Simulation summary

LiNa2CuSe2 [P-6m2], +1% biaxial strain in the (0001) plane, other dimensions held by PBEsol => calculated direct band gap 0.241 eV
BiSbSe2 [P3m1], on the lattice of BiSbTe2 by PBE+D3 => DOS within ~0.4 eV of E$_F$ 0.155 states/eV per atom
trigonal AlBN$_2$ [P3m1], -2.4% (0001) biaxial strain by WC => volume 7.9 Å³/atom
orthorhombic lithium vanadium oxide (Li$_3$VO$_4$) [Pmn2$_1$], uniaxial [010] strain of +1.6%, laterally clamped by PBE (remark: without LO-TO splitting) => highest Γ-point phonon frequency 815 cm⁻¹ [experimental value: unstrained Li3VO4 (Pmn21): highest zone-centre phonon = 884 cm⁻¹ (powder, infrared absorption)]
tetragonal gallium antimonide (GaSb) [I$\bar{4}$m2], pressurized to 1 GPa by PBEsol => DOS within ~0.2 eV of E$_F$ 0.375 states/eV per atom, average Fermi velocity 12.41 10⁵ m/s
rhombohedral NaLiTaNbO$_6$ [R3] by SevenNet-l3i5+D3(BJ) (machine-learned potential) => lowest zone-center optical phonon frequency (negative if imaginary) 134.4 cm⁻¹
InVP2Br2 [P-6m2, #187] by PBE+D3(BJ) => volume 22.8 Å³/atom
spinel CdAl$_2$S$_4$ by optB88-vdW => hole conductivity effective mass (directional harmonic mean) 0.707 m_0
trigonal indium gallium nitride (InGaN$_2$) [P3m1] by GW (G₀W₀@PBE) => calculated band gap 0.92 eV [experimental value: In0.5Ga0.5N (alloy, wurtzite, P63mc): band gap = 1.75 eV (film, 295 K, optical absorption)]
cubic intermetallic FeRhPdSn [F$\bar{4}$3m], pressurized to 15 GPa by PBE => volume 14.5 Å³/atom
monoclinic hafnium zirconium titanium silicide (Hf$_2$ZrTiSi$_4$) [Pm], +4.5% (001) biaxial strain by PBEsol => volume 17.2 Å³/atom
tetragonal zirconium titanium oxide (ZrTiO$_4$) [P4/mmm] by HSEsol => calculated band gap 2.67 eV [experimental value: ZrTiO4 (alloy, Pbcn): band gap = 3.65 eV (diffuse reflectance at room temperature)]